Calculated properties

Within HSEsol, CsGaSe2-mC16 [C2/c] is found to have a mean atomic volume of 33.6 Å3/atom.
Within r²SCANh, hexagonal CsF [P63/mmc] is found to have a mean atomic volume of 26.6 Å3/atom. Experimentally, CsF (Fm-3m) has a volume of 27.11 Å³/atom (diffraction).
Within r²SCAN+U, monoclinic Li2NiFeO4 [C2/c] is found to have a mean atomic volume of 8.8 Å3/atom.
orthorhombic LuWB4 [Cmmm] was studied in r²SCAN, where its mean atomic volume equals 10.3 Å3/atom.
Within r²SCAN+U, cubic FeAlF6 [Fm-3m] is found to have a mean atomic volume of 13.0 Å3/atom.
monoclinic ordered AcZr0.5Ti0.5O3 [P21/c] was studied in r²SCAN, where its mean atomic volume equals 14.1 Å3/atom.
Within r²SCAN, tetragonal ZrOs2Si2 [I4/mmm] is found to have a mean atomic volume of 15.8 Å3/atom.
Within GGA-PBE, orthorhombic CaCO3 [Pnma] is found to have a mean atomic volume of 12.9 Å3/atom. Measurements on it find a volume of 11.35 Å³/atom (diffraction).